With r2SCAN meta-GGA, we obtain for Ni6AlAs in P4/mmm a density of 8.549 g/cc, a mean nearest-neighbour (NN) spacing of 2.491 Å, a lattice parameter a of 3.523 Å, a lattice constant c of 7.107 Å and an average of the 12 shortest interatomic distances from the Al site of 2.500 Å.
With r2SCAN meta-GGA, we obtain for orthorhombic CsTlInNbTe₄ in I222 a density of 5.471 g/cc, a mean nearest-neighbour (NN) spacing of 2.962 Å, a lattice parameter a of 8.251 Å, a unit cell dimension b of 8.405 Å, a lattice constant c of 9.238 Å and a mean interatomic distance between thallium and its 4 nearest neighbouring atoms of 3.453 Å.
With r2SCAN meta-GGA, we obtain for orthorhombic RbNaLiH₃ in Imm2 a density of 2.061 g/cc, a mean nearest-neighbour (NN) spacing of 2.221 Å, a mean interatomic distance between sodium and its 5 nearest neighbouring atoms of 2.249 Å and a mean interatomic distance between lithium and its 5 nearest neighbouring atoms of 2.116 Å.
With r2SCAN meta-GGA, we obtain for hexagonal AgAl₅ in P-62m a density of 4.090 g/cc, a mean nearest-neighbour (NN) spacing of 2.829 Å, a lattice parameter a of 4.905 Å, a lattice constant c of 4.730 Å and an average of the 12 shortest interatomic distances from the Al site of 2.853 Å.
Calculations on tetragonal ZrWAg in P4/nmm with r2SCAN meta-GGA yield a density of 11.57 g/cc, a mean nearest-neighbour (NN) spacing of 2.823 Å, a lattice parameter a of 3.282 Å, a lattice constant c of 10.20 Å and an average of the 14 shortest interatomic distances from the W site of 3.042 Å.
With r2SCAN meta-GGA, we obtain for triclinic Cs₃La₃Te₂S₄ in P1 a density of 4.485 g/cc, a mean nearest-neighbour (NN) spacing of 3.115 Å, a lattice parameter a of 7.730 Å, a unit cell dimension b of 7.755 Å, a lattice constant c of 8.942 Å and a mean interatomic distance between tellurium and its 3 nearest neighbouring atoms of 3.264 Å.
Calculations on rhombohedral Al₅N₂P₃ in R3m with r2SCAN meta-GGA yield a density of 2.632 g/cc, a mean nearest-neighbour (NN) spacing of 2.088 Å, a lattice parameter a of 3.552 Å, a lattice constant c of 44.31 Å and an average of the 4 shortest interatomic distances from the P site of 2.288 Å.
Calculations on tetragonal Sr₂BaCd in P4mm with r2SCAN meta-GGA yield a density of 3.759 g/cc, a mean nearest-neighbour (NN) spacing of 3.716 Å, a lattice parameter a of 4.222 Å, a lattice constant c of 10.53 Å and an average of the 8 shortest interatomic distances from the Cd site of 3.574 Å.
Calculations on orthorhombic Nb₃Ga in Pmmn with r2SCAN meta-GGA yield a density of 8.356 g/cc, a mean nearest-neighbour (NN) spacing of 2.696 Å, a lattice parameter a of 4.683 Å, a unit cell dimension b of 5.485 Å, a lattice constant c of 5.392 Å and an average of the 12 shortest interatomic distances from the Nb site of 2.925 Å.
With r2SCAN meta-GGA, we obtain for monoclinic LaYPd₂O₅ in Pm a density of 7.232 g/cc, a mean nearest-neighbour (NN) spacing of 2.106 Å, a lattice parameter a of 6.524 Å, a unit cell dimension b of 5.553 Å, a lattice constant c of 6.600 Å and an angle between the a and c axes of the conventional cell of 90.81 degrees.
In the lab, WN (hexagonal, P-6m2) shows a density of 15940 kg/m³, or 15.94 g/cm³. With DFT (PBEsol), we obtain for WN in Pnma a density of 16.43 g/cc, a mean nearest-neighbour (NN) spacing of 2.158 Å, a lattice parameter a of 5.742 Å, a unit cell dimension b of 2.831 Å, a lattice constant c of 4.921 Å and a shortest distance between tungsten and a neighbouring atom of 2.158 Å.
Calculations on tetragonal Ca₂AlC₄ in I4/mmm with r2SCAN meta-GGA yield a density of 2.599 g/cc, a mean nearest-neighbour (NN) spacing of 2.138 Å, a lattice parameter a of 3.962 Å, a lattice constant c of 12.63 Å and a mean radius of the first coordination shell around the carbon site of 1.982 Å.
With r2SCAN meta-GGA, we obtain for Na4BaSb2 in R-3m a density of 3.549 g/cc, a mean nearest-neighbour (NN) spacing of 3.192 Å, a lattice parameter a of 5.290 Å, a lattice constant c of 27.39 Å and an average of the 10 shortest interatomic distances from the Sb site of 3.394 Å.
With HSE06 hybrid DFT, we obtain for CaHfO3 in R-3 a density of 6.575 g/cc, a mean nearest-neighbour (NN) spacing of 2.092 Å, a lattice parameter a of 5.525 Å, a lattice constant c of 15.28 Å and a shortest distance between hafnium and a neighbouring atom of 2.035 Å.
Calculations on In2SiS in R-3m with r2SCAN meta-GGA yield a density of 5.516 g/cc, a mean nearest-neighbour (NN) spacing of 2.778 Å, a lattice parameter a of 3.880 Å, a lattice constant c of 20.07 Å and an average of the 6 shortest interatomic distances from the In site of 2.796 Å.
Calculations on rhombohedral Ti₄WMo₃C₄ in R3m with r2SCAN meta-GGA yield a density of 7.794 g/cc, a mean nearest-neighbour (NN) spacing of 2.090 Å, a lattice parameter a of 5.952 Å, a lattice constant c of 14.82 Å and an average of the 3 shortest interatomic distances from the W site of 2.096 Å.
Calculations on trigonal Sn₂ZnSSe₂ in P3m1 with r2SCAN meta-GGA yield a density of 4.304 g/cc, a mean nearest-neighbour (NN) spacing of 2.577 Å, a lattice parameter a of 3.900 Å, a lattice constant c of 28.86 Å and an average of the 4 shortest interatomic distances from the Sn site of 3.009 Å.
Calculations on orthorhombic Lu₂Sc₂S₄Br₃Cl in Fmm2 with r2SCAN+D3(BJ) yield a density of 4.490 g/cc, a mean nearest-neighbour (NN) spacing of 2.607 Å, a lattice parameter a of 7.636 Å, a unit cell dimension b of 10.36 Å, a lattice constant c of 15.78 Å and a mean interatomic distance between bromine and its 2 nearest neighbouring atoms of 2.707 Å.
With r2SCAN meta-GGA, we obtain for rhombohedral Zr₂Pt₃Al in R-3m a density of 12.89 g/cc, a mean nearest-neighbour (NN) spacing of 2.713 Å, a lattice parameter a of 5.358 Å, a lattice constant c of 12.36 Å and an average of the 16 shortest interatomic distances from the Zr site of 3.115 Å.
Experimentally, LiInTe2 (I-42d) has a density of 4.87 g/cm³ (tetragonal) and a = 6.398, c = 12.46 Å. With HSE06 hybrid DFT, we obtain for chalcopyrite lithium indium telluride in I-42d a density of 4.715 g/cc, a mean nearest-neighbour (NN) spacing of 2.774 Å, a lattice parameter a of 6.478 Å, a lattice constant c of 12.65 Å and a mean interatomic distance between lithium and its 4 nearest neighbouring atoms of 2.765 Å.
Calculations on orthorhombic Sr₂MgAs₂ in Cmc2₁ with r2SCAN meta-GGA yield a density of 4.020 g/cc, a mean nearest-neighbour (NN) spacing of 2.847 Å, a lattice parameter a of 4.447 Å, a unit cell dimension b of 16.83 Å, a lattice constant c of 7.716 Å and a mean interatomic distance between strontium and its 7 nearest neighbouring atoms of 3.286 Å.
With r2SCAN meta-GGA, we obtain for orthorhombic ordered Mg₀.₅Zn₀.₅Se in Pmn2₁ a density of 4.064 g/cc, a mean nearest-neighbour (NN) spacing of 2.485 Å, a lattice parameter a of 4.136 Å, a unit cell dimension b of 7.196 Å, a lattice constant c of 6.798 Å and a mean interatomic distance between magnesium and its 4 nearest neighbouring atoms of 2.558 Å.
Experiment gives YTaO4 (phase not stated) a density of 7.5 g/cm³ (Nb-activated phosphor). With r2SCAN meta-GGA, we obtain for monoclinic yttrium tantalate in C2/m a density of 6.066 g/cc, a mean nearest-neighbour (NN) spacing of 1.969 Å, a lattice parameter a of 13.49 Å, a unit cell dimension b of 3.967 Å, a lattice constant c of 7.122 Å and an angle between the a and c axes of the conventional cell of 106.5 degrees.
With r2SCAN meta-GGA, we obtain for rhombohedral SnPbTe₂ in R-3m a density of 7.178 g/cc, a mean nearest-neighbour (NN) spacing of 3.210 Å, a lattice parameter a of 4.562 Å, a lattice constant c of 22.38 Å and an average of the 6 shortest interatomic distances from the Sn site of 3.193 Å.
With r2SCAN meta-GGA, we obtain for cubic TiWCr₂ in Fm-3m a density of 10.28 g/cc, a mean nearest-neighbour (NN) spacing of 2.602 Å, a lattice parameter a of 6.009 Å and an average of the 8 shortest interatomic distances from the Ti site of 2.602 Å.
Calculations on tetragonal Y₂Sc₂CAs₂ in I4/mmm with r2SCAN meta-GGA yield a density of 5.052 g/cc, a mean nearest-neighbour (NN) spacing of 2.492 Å, a lattice parameter a of 4.347 Å, a lattice constant c of 14.95 Å and an average of the 9 shortest interatomic distances from the As site of 3.028 Å.
With r2SCAN meta-GGA, we obtain for orthorhombic ordered PbGe₀.₅Sn₀.₅ in Pmm2 a density of 7.132 g/cc, a mean nearest-neighbour (NN) spacing of 2.786 Å, a lattice parameter a of 4.579 Å, a unit cell dimension b of 4.608 Å, a lattice constant c of 13.37 Å and an average of the 4 shortest interatomic distances from the Pb site of 2.891 Å.
With r2SCAN meta-GGA, we obtain for tetragonal LiSr₂NS in P4/mmm a density of 3.651 g/cc, a mean nearest-neighbour (NN) spacing of 2.462 Å, a lattice parameter a of 5.128 Å, a lattice constant c of 3.948 Å and an average of the 12 shortest interatomic distances from the S site of 3.366 Å.
With r2SCAN meta-GGA, we obtain for TiMoN in P4/nmm a density of 7.410 g/cc, a mean nearest-neighbour (NN) spacing of 2.074 Å, a lattice parameter a of 3.053 Å, a lattice constant c of 7.590 Å and an average of the 5 shortest interatomic distances from the Ti site of 2.140 Å.
With HSE06 hybrid DFT, we obtain for Cs2Cu2TeSe in Pm a density of 4.054 g/cc, a mean nearest-neighbour (NN) spacing of 2.795 Å, a mean interatomic distance between selenium and its 2 nearest neighbouring atoms of 2.283 Å and a mean interatomic distance between tellurium and its 2 nearest neighbouring atoms of 2.455 Å.
Experiment gives LiNaSO4 (hexagonal, P31c) a density of 2.54 g/cm³. Calculations on tetragonal LiNaSO₄ in I-4 with r2SCAN meta-GGA yield a density of 2.222 g/cc, a mean nearest-neighbour (NN) spacing of 1.669 Å, a lattice parameter a of 5.073 Å, a lattice constant c of 7.317 Å and an average of the 4 shortest interatomic distances from the Na site of 2.322 Å.
With r2SCAN meta-GGA, we obtain for Zn4SSeTe2 in Pmm2 a density of 6.318 g/cc, a mean nearest-neighbour (NN) spacing of 2.613 Å, a lattice parameter a of 3.818 Å, a unit cell dimension b of 5.461 Å, a lattice constant c of 7.913 Å and an average of the 6 shortest interatomic distances from the Zn site of 2.752 Å.